Calculated properties

Compound	Symmetry	Case	Functional	Remark	Result	measured
ZrCoZn	Cmcm	-	DFT-HSE06	-	min. optical phonon freq. at Γ (imag. as negative) 128.5 cm^-1	-
SrCa4CdSe6	C2/m	-2.4% biaxial strain in the (010) plane	DFT-r2SCAN	-	static εr 15.3	-
ordered ZrTa0.5Nb2.5Se6	P1	-	DFT-r2SCAN	doubtful	hole effective mass (harmonic mean over directions) 4.260 m₀	-
half-Heusler ZrCoBi	-	-2% uniaxial strain along [110]	DFT-r2SCAN	-	min. optical phonon freq. at Γ (imag. as negative) 175.0 cm^-1; directionally averaged lattice thermal conductivity κL at 300 K 18.02 W/mK; orientation-averaged phonon thermal conductivity at 300 K for isotopically pure material 18.41 W/mK	unstrained ZrCoBi (F-43m): thermal conductivity 16.2 W/(m K) (polycrystal, 98.1% dense, 295 K, less the electrons' part, laser flash)
MgTiPd2	Fm-3m	-	SevenNet-0 (machine-learned potential)	-	Hill shear modulus 12.82 GPa; isotropic Young's modulus in the Voigt–Reuss–Hill (VRH) scheme 37.12 GPa; elastic modulus C11 126.0 GPa; elastic modulus C12 116.3 GPa; elastic modulus C44 23.96 GPa; Poisson's ratio from the Hill-averaged bulk and shear moduli 0.448	-
Ta2ZrWC3	R3m	-	DFT-PBEsol	-	min. optical phonon freq. at Γ (imag. as negative) 61.34 cm^-1	-
ordered In0.125Ga0.375Al0.5N	P3m1	-	DFT (LDA)	-	formation energy per atom -1.09 eV/atom	-
HgPbO3	R3c	-	DFT-r2SCAN	-	highest Γ-point phonon frequency of the simulation cell 578.9 cm^-1	-
TaMoC2	R3m	-	DFT-HSE06	-	average volume per atom 10.7 Å3/atom	-
CuAlTe2	I-42d	-2.4% biaxial strain in the (001) plane	DFT-PBEsol	-	average volume per atom 26.3 Å3/atom	-
Sc4CuAg3	Im-3m	-	DFT-PBEsol	-	average volume per atom 18.7 Å3/atom	-
Ga2GeSe	I-42d	-	MACE-MPA-0+D3(BJ) (machine-learned potential)	-	min. optical phonon freq. at Γ (imag. as negative) 46.74 cm^-1	-
ordered In0.5Ga0.5P0.5As0.5	Pmm2	-	DFT (LDA)	-	computed energy band gap 0.27 eV	-
AgCu2Bi	Pmmn	on the lattice of InCu2Bi	DFT-r2SCAN	without LO-TO splitting	highest phonon wavenumber at q = 0 (without LO–TO splitting) 202 cm^-1	-
ordered In0.2Ga0.2Al0.6Sb	R3m	-	DFT-PBEsol	-	formation energy per atom -0.10 eV/atom	-
Sn3STe4Se	P1	-	HSE06+D3(BJ)	-	computed energy band gap 0.00 eV	-
BaAuInGe2	I-4m2	-	DFT-PBEsol	-	N(E) within ~0.2 eV of EF 0.253 states/eV per atom; ħω_p (directional average) 3.472 eV; basal-plane Drude plasma energy ħω_p 3.615 eV; ħω_p,c 3.167 eV; (ρλ)_avg over directions 33.27 10⁻¹⁶ Ω m²; (ρλ)_ab 30.76 10⁻¹⁶ Ω m²	-
La2O3	Pbcn	-	DFT-PBEsol	-	computed minimum direct energy gap 3.923 eV	La2O3 (C-form, Ia-3): optical gap 5.6 eV (film, onset of strong absorption, UV absorption edge)
BaSbO3	R3	-	DFT-PBEsol	-	computed energy band gap 2.38 eV	BaSbO3 (breathing-distorted cubic perovskite, Fm-3m): smallest direct gap 2.54 eV (powder, 300 K, diffuse reflectance spectroscopy)
Y2GeS	R-3m	-	WC	-	formation energy per atom -1.57 eV/atom	-
Fe2In3	P-3m1	-	HSEsol	without LO-TO splitting	highest phonon wavenumber at q = 0 (without LO–TO splitting) 243 cm^-1	-
RbKMgH4	I4mm	-	SCAN+rVV10	-	average volume per atom 16.1 Å3/atom	-
TaRu2Cu	Fm-3m	-	DFT-PBEsol	-	N(E) within ~0.2 eV of EF 1.253 states/eV per atom; mean Fermi velocity ⟨vF⟩ 3.034 10⁵ m/s; Hill shear modulus 80.27 GPa; isotropic Young's modulus in the Voigt–Reuss–Hill (VRH) scheme 218.1 GPa; elastic modulus C11 306.9 GPa; elastic modulus C12 232.9 GPa	-
K2AgTlI4	P2/m	-	sX-LDA	-	computed minimum direct energy gap 3.521 eV	-
K4CdP2	R-3m	-	DFT-HSE06	-	computed energy band gap 1.58 eV	-
SrSb	Immm	-	vdW-DF3-opt2	-	N(E) within ~0.2 eV of EF 0.245 states/eV per atom; mean Fermi velocity ⟨vF⟩ 3.672 10⁵ m/s	-
PbGe9Si2	P3m1	-	DFT-r2SCAN	-	density ρ 5.377 g/cm3; mean nearest-neighbor separation 2.459 Å; cell parameter a 4.026 Å; c 20.18 Å; average distance from the Pb site to its 4 nearest neighbors 2.654 Å	-
Cs2NaIrCl6	Fm-3m	+1.6% uniaxial strain along [110], other dimensions held	vdW-DF3-opt2	-	strain energy per atom 0.875 meV atom⁻¹; applied uniaxial stress (σ > 0 for tension) 0.685 GPa	-
Pt5Mg	P4/mmm	-	DFT-PBEsol	-	average volume per atom 15.1 Å3/atom	-
TaNbC2	I41/amd	-	DFT-r2SCAN	-	cell parameter a 4.473 Å; c 8.944 Å; density ρ 11.06 g/cm3; mean nearest-neighbor separation 2.222 Å	-
Ba2Sr3Pd	Immm	-1.6% biaxial strain in the (001) plane	MS0	-	N(E) within ~0.2 eV of EF 0.887 states/eV per atom; strain energy per atom 2.917 meV atom⁻¹; avg. in-plane stress (+ = tension) -0.515 GPa	-
Y6Pd2Li3Ag	I4mm	-	DFT-PBEsol	-	formation energy per atom -0.29 eV/atom	-